First-principles data

* GeO2 (No. 141): SCAN volume per atom 10.4 Å³ per atom; vs experiment: GeO2 (P42/mnm): volume 9.26 Å³/atom (diffraction)
* akimotoite (MgSiO3) (R-3): DFT-PBE elastic modulus C33 334.3 GPa, elastic modulus C44 91.50 GPa, VRH Poisson's ratio 0.242, longitudinal acoustic velocity (polycrystalline average) 9.674 km/s, transverse acoustic velocity v_T in polycrystalline form 5.640 km/s, Debye temperature from elastic wave velocities 893.4 K; vs experiment: C33 382 GPa (ilmenite, single crystal), C44 106 GPa (ilmenite structure, 298 K), Poisson's ratio 0.24 (akimotoite), longitudinal speed of sound 10.11 km/s (ilmenite, 298 K, VRH aggregate from single-crystal moduli), transverse speed of sound 5.9 km/s (ilmenite, 298 K, VRH aggregate from single-crystal moduli), Debye temperature 943 K (ilmenite, from elastic constants, from room-temperature mean sound velocity)
* TiSiC2 (No. 186): DFT-PBE E_form -0.10 eV per atom
* Sn3In5Au3Sb (No. 38), ε_biax = -1.5% in the (001) plane: DFT-PBEsol unit cell dimension a 4.570 Å, lattice parameter b 9.619 Å, c lattice constant 13.83 Å, crystal density 8.977 g/cm^3, mean nearest-neighbour (NN) spacing 2.844 Å, shortest bond length from Sb to its first coordination sphere 3.061 Å